Calculated properties

DFT-PBE run on YScInN3 (space group I4mm) (remark: without LO-TO splitting) finished: highest-frequency Γ mode without LO–TO splitting = 564 cm-1
DFT-PBEsol run on Cu2CdTiS4 (space group I-42m) (remark: without LO-TO splitting) finished: highest-frequency Γ mode without LO–TO splitting = 413 cm-1
DFT-PBE run on PbCdTe2 (space group R-3m) (remark: without LO-TO splitting) finished: highest-frequency Γ mode without LO–TO splitting = 106 cm-1
SevenNet-l3i5 (machine-learned potential) run on SrZnAlSi2 (space group P3m1) (remark: without LO-TO splitting) finished: highest-frequency Γ mode without LO–TO splitting = 299 cm-1
PBE+D3(BJ) run on In2SeS (space group R3m) (remark: without LO-TO splitting) finished: highest-frequency Γ mode without LO–TO splitting = 261 cm-1
PET-MAD-S 1.6 (machine-learned potential) run on ordered Sc0.4In0.4Al0.2N (space group Imm2) (remark: without LO-TO splitting) finished: highest-frequency Γ mode without LO–TO splitting = 690 cm-1
DFT-PBE run on Ti3CN2 (space group P-3m1) (remark: without LO-TO splitting) finished: highest-frequency Γ mode without LO–TO splitting = 642 cm-1
DFT-PBEsol run on PtBi2 (space group I4/mmm) (remark: without LO-TO splitting) finished: highest-frequency Γ mode without LO–TO splitting = 100 cm-1
DFT-PBEsol run on KLaTi2O6 (space group I-42m) (remark: without LO-TO splitting) finished: highest-frequency Γ mode without LO–TO splitting = 803 cm-1
PET-OMat-S (machine-learned potential) run on CoCuSi2 (space group Pmn21) (remark: doubtful: it relaxed to a cell whose proportions differ from the given one's by over 8%; without LO-TO splitting) finished: highest-frequency Γ mode without LO–TO splitting = 395 cm-1
PET-MAD-S 1.6 (machine-learned potential) run on ordered PdGe0.5Si0.5 (space group P21) (remark: without LO-TO splitting) finished: highest-frequency Γ mode without LO–TO splitting = 325 cm-1
DFT-PBE run on LaNO4 (space group I41/amd) (remark: without LO-TO splitting) finished: highest-frequency Γ mode without LO–TO splitting = 840 cm-1
MACE-MPA-0 (machine-learned potential) run on FePtPd2Ni2 (space group C2) (remark: without LO-TO splitting) finished: highest-frequency Γ mode without LO–TO splitting = 241 cm-1
PET-OMAD-S+D3(BJ) (machine-learned potential) run on ordered Hf0.8Ti0.2S2 (space group C2/m) (remark: without LO-TO splitting) finished: highest-frequency Γ mode without LO–TO splitting = 345 cm-1
PET-OMat-S (machine-learned potential) run on BaAsBr (space group Cc) (remark: without LO-TO splitting) finished: highest-frequency Γ mode without LO–TO splitting = 113 cm-1
Stillinger-Weber (force field) run on ordered CdS0.2Se0.8 (space group Imm2) (remark: without LO-TO splitting) finished: highest-frequency Γ mode without LO–TO splitting = 355 cm-1
DFT-PBE run on Ga4PAs2Sb (space group Cm) (remark: without LO-TO splitting) finished: highest-frequency Γ mode without LO–TO splitting = 331 cm-1
PET-OMat-S (machine-learned potential) run on ScTaB2 (space group Pmn21) (remark: without LO-TO splitting) finished: highest-frequency Γ mode without LO–TO splitting = 692 cm-1
DFT-PBEsol run on ordered In0.5Ga0.5Sb (space group P3m1) (remark: without LO-TO splitting) finished: highest-frequency Γ mode without LO–TO splitting = 205 cm-1
DFT-PBEsol run on HfTiN (space group Cmmm) (remark: without LO-TO splitting) finished: highest-frequency Γ mode without LO–TO splitting = 618 cm-1
DFT-PBEsol run on ScTaO4 (space group I41md) (remark: without LO-TO splitting) finished: highest-frequency Γ mode without LO–TO splitting = 847 cm-1
DFT-PBEsol run on GaAlS3 (space group C2/m) (remark: without LO-TO splitting) finished: highest-frequency Γ mode without LO–TO splitting = 402 cm-1
PET-MAD-S 1.6 (machine-learned potential) run on ordered Hf0.5Ti0.5WO4 (space group Cmmm) (remark: without LO-TO splitting) finished: highest-frequency Γ mode without LO–TO splitting = 785 cm-1
PET-MAD-S 1.6 (machine-learned potential) run on W2MoN3 (space group Cm) (remark: without LO-TO splitting) finished: highest-frequency Γ mode without LO–TO splitting = 524 cm-1
DFT (r2SCAN) run on ordered Hf0.5Ti0.5NiSn (space group Pmn21) (remark: without LO-TO splitting) finished: highest-frequency Γ mode without LO–TO splitting = 268 cm-1
DFT-PBE run on Fe3Co2Ni (space group P-3m1) (remark: without LO-TO splitting) finished: highest-frequency Γ mode without LO–TO splitting = 258 cm-1
DFT-PBEsol run on CdMnSeTe (space group R3m) (remark: not the ground state; without LO-TO splitting) finished: highest-frequency Γ mode without LO–TO splitting = 190 cm-1
MACE-MPA-0 (machine-learned potential) run on MoFePt2 (space group P4/mmm) (remark: without LO-TO splitting) finished: highest-frequency Γ mode without LO–TO splitting = 233 cm-1
PET-MAD-S 1.6 (machine-learned potential) run on SnSi3CGe3 (space group Cm) (remark: without LO-TO splitting) finished: highest-frequency Γ mode without LO–TO splitting = 733 cm-1
MACE-MPA-0 (machine-learned potential) run on MgGeO3 (space group C2/m) (remark: without LO-TO splitting) finished: highest-frequency Γ mode without LO–TO splitting = 769 cm-1; vs lab value: MgGeO3 (R-3): highest zone-centre phonon 719 cm⁻¹ (powder, 293 K, Raman spectroscopy)
PET-OMat-S (machine-learned potential) run on Fe6AlAsN2 (space group I-42m) (remark: without LO-TO splitting) finished: highest-frequency Γ mode without LO–TO splitting = 601 cm-1
EAM (force field) run on Fe2Co3Al (space group P4/mmm) (remark: without LO-TO splitting) finished: highest-frequency Γ mode without LO–TO splitting = 321 cm-1